Simulation summary

According to DFT-PBE, cubic BaCaO6TiZr (No. 216) (using the SrCaZrTiO6 cell parameters) has an average distance from each atom to its closest neighbor of 2.145 Å and a Ba-site bond length averaged over the 12 nearest neighbours of 2.848 Å.

According to PET-OMat-S (machine-learned potential), Ge3As4 (P-43m) has a mean atomic volume of 24.2 Å³/atom.

At the hybrid DFT (HSE06) level, tetragonal BiCuOSe (No. 129) (under an applied pressure of 10 GPa) shows a theoretical lowest direct bandgap of 1.709 eV.

In experiments on NiF2 (P42/mnm), the volume is 11.11 Å³/atom (diffraction). According to DFT-PBEsol, rutile NiF2 (P42/mnm) has a mean atomic volume of 10.9 Å³/atom.

According to DFT (r2SCAN), tetragonal Ga2InN4Y (No. 111) has a hole conductivity effective mass (directional harmonic mean) of 1.568 m_0.

According to DFT-PBEsol, trigonal Ge2Se3Sn (No. 164) (biaxially strained by +2% in the (0001) plane) has a theoretical energy band gap of 0.00 eV.

According to DFT-PBE, Lu3Fe6Ni2Al (P63/mmc) has an a-axis length of 4.981 Å and a cell length c of 16.41 Å.

According to DFT-PBEsol, hexagonal AsKMg (No. 186) has a formation enthalpy of -0.47 eV atom⁻¹.

According to DFT-PBE, trigonal cesium hexafluorostannate (No. 164) has an average electron effective mass of 0.66 m_0.

According to DFT-PBE, tetragonal FeMnPd (No. 107) has an electronic density of states near the Fermi level (within about 0.4 eV) of 1.153 states/eV per atom and a highest spin magnetic moment among all atomic sites of 2.554 μB.

As measured, unstrained TiO2 (anatase, I41/amd) has an electron mass of 1 m_e (approximate). According to DFT (r2SCAN), anatase titanium dioxide (biaxially strained by -1.6% in the (100) plane) has an average electron effective mass of 0.61 m_0.

As measured, unstrained SiC (3C, F-43m) has a smallest direct gap of 6.0 eV (298 K). According to DFT-PBEsol, trigonal silicon carbide (No. 156) (biaxially strained by -0.75% in the (0001) plane) has a theoretical lowest direct bandgap of 2.758 eV.

At the DFT-PBE level, monoclinic H8Li3N4Na (No. 5) (under an applied pressure of 3 GPa) (remark: doubtful) shows a hole conductivity effective mass (directional harmonic mean) of 3.317 m_0.

At the PBE0@PBE level, tetragonal H2KLiS2 (No. 115) shows a theoretical lowest direct bandgap of 4.931 eV.

At the HSE06@PBE level, rhombohedral perovskite potassium niobate shows a theoretical energy band gap of 4.28 eV.

At the DFT-PBE level, Pb3HgTe4 (R-3m) shows a formation enthalpy of -0.29 eV atom⁻¹.

According to DFT (LDA), cubic cobalt diselenide (No. 205) (using the CoTe2 cell parameters) has a magnetization M of 0.31 μ_B/atom.

At the PBE+D3(BJ) level, trigonal Pt3Se10Zr2 (No. 164) shows a mean atomic volume of 21.7 Å³/atom.

At the PET-OMAD-S (machine-learned potential) level, rhombohedral CdHgSSe (No. 160) (+2.4% axial strain in the [0001] direction) shows a wavenumber of the lowest-lying optical phonon at the Brillouin zone centre (negative if imaginary) of 27.15 cm^-1.

Measurements on unstrained SiO2 (phase not stated) find a band gap of 8.8 eV. According to HSE03, α-cristobalite silica (biaxially strained by +0.75% in the (001) plane) has a theoretical energy band gap of 7.06 eV.

At the PET-OMAD-S (machine-learned potential) level, monoclinic MgO2Zn (No. 6) (biaxially strained by -1% in the (010) plane) shows an E(ε) − E(0) of 1.179 meV/atom and a direction-averaged in-plane stress σip (positive for tension) of -1.555 GPa.

When unstrained SnO2 (rutile, P42/mnm) is measured, the electron mass is 0.24 m_e. According to revPBE+D3(BJ), anatase-type tin dioxide (No. 141) (biaxially strained by -1.2% in the (001) plane) has an average electron effective mass of 0.22 m_0.

At the DFT-PBE level, trigonal AlCMnV (No. 164) (P3m1 atomic arrangement with 0% mixed pairs) shows a mass density of 5.133 g/cm3 and an average distance from each atom to its closest neighbor of 2.169 Å.

At the HSE06+D3(BJ) level, rhombohedral Al3GaS6 (No. 146) (biaxially strained by +1.6% in the (0001) plane) shows a theoretical lowest direct bandgap of 2.996 eV.

At the GFN1-xTB (tight binding) level, tetragonal CoNiSi4 (No. 123) (-2.25% axial strain in the [100] direction) shows a mean atomic volume of 14.1 Å³/atom.

According to DFT-PBE, rhombohedral HfO6PbZn2 (No. 146) (remark: doubtful) has a hole conductivity effective mass (directional harmonic mean) of 3.260 m_0.

In experiments on LaScO3 (Pnma), the band gap is 6.0 eV (onset of optical conductivity). At the hybrid DFT (HSE06) level, trigonal lanthanum scandate (No. 164) shows a theoretical energy band gap of 4.62 eV.

According to DFT-PBE, Ti2Cr2AlN3 (P63mc) (-1.5% biaxial strain in the (0001) plane) has an electronic density of states near the Fermi level (within about 0.4 eV) of 0.493 states/eV per atom, an E(ε) − E(0) of 6.669 meV/atom and a direction-averaged in-plane stress σip (positive for tension) of -6.490 GPa.

According to DFT (LDA), trigonal Si5Sn (No. 156) (biaxially strained by +1% in the (0001) plane) has an E(ε) − E(0) of 2.267 meV/atom and a direction-averaged in-plane stress σip (positive for tension) of 1.753 GPa.

According to DFT-PBEsol, orthorhombic AsGa2P2Sb (No. 44) (using the Ga2AlP2As cell parameters) has an average distance from each atom to its closest neighbor of 2.332 Å and a Sb-site bond length averaged over the 4 nearest neighbours of 2.658 Å.

At the DFT-PBEsol level, Ba2CuS3 (P-6) (on the lattice of Ba2CuSe3) shows an electronic density of states near the Fermi level (within about 0.2 eV) of 0.736 states/eV per atom, a spin polarisation of the electronic states near the Fermi level of -48.16 % and a highest spin magnetic moment among all atomic sites of 0.337 μB.

At the DFT-PBEsol level, YInN2 (R-3m) shows a mean atomic volume of 13.4 Å³/atom.